DFT results

Compound; Symmetry; measured; Functional; Volume [Å³/atom]
In2GaAlSe3S3; P1; -; PET-OMat-S (machine-learned potential); 22
Ta3Mo5; Im-3m, No. 229; -; MACE-MPA-0 (machine-learned potential); 17
MnCu5; P2/m, No. 10; -; PBE; 12
Ge; -; volume = 22.63 Å³/atom (diffraction); MACE-MPA-0 (machine-learned potential); 23
Al3GaPAs2Sb; Cm; -; GFN1-xTB (tight binding); 23
Ti2PbBiO6; R3, No. 146; -; rVV10; 15
zinc-blende InSb; F-43m; volume = 33.85 Å³/atom (diffraction); MACE-MPA-0+D3(BJ) (machine-learned potential); 35
Fe2O3; R-3c, No. 167; volume = 10.06 Å³/atom (diffraction); MACE-MPA-0 (machine-learned potential); 11
ilmenite LiNbO3; -; volume = 11.26 Å³/atom (diffraction); MACE-MPA-0 (machine-learned potential); 12
Hg3Zn3Se3TeS2; P31m, No. 157; -; PBE; 27
WMoC; I-4m2, No. 119; -; PBE; 12
Ga2Sc2PN3; I4/mmm; -; PBE; 13